MgTe (space group Fm-3m) by SevenNet-l3i5 (machine-learned potential) → V/N 26.7 Å^3/atom; vs measured: MgTe (P63mc): volume = 32.42 Å³/atom (diffraction)
PtIrCo (space group P3m1) by LDA (remark: not the ground state) → V/N 13.1 Å^3/atom
Hf₂NbWO₈ (space group P1), m/n superlattice, m = 2, n = 2 by PBE → V/N 11.2 Å^3/atom
TiCo₂Al (space group P4/mmm) by PET-OMat-S (machine-learned potential) → V/N 12.5 Å^3/atom
Fe₂Pt₄CuNi (space group Pmma), m/n superlattice, m = 2, n = 2 by PBE → V/N 13.9 Å^3/atom
HfZrTiSnO₈ (space group P2), m/n superlattice, m = 1, n = 1 by SevenNet-l3i5+D3(BJ) (machine-learned potential) → V/N 13.6 Å^3/atom
KTlPb₂I₆ (space group Amm2), m/n superlattice, m = 1, n = 1 by PBEsol → V/N 40.3 Å^3/atom
HfGeSi₄C₆ (space group P3m1), m/n superlattice, m = 2, n = 2 by PBE → V/N 11.7 Å^3/atom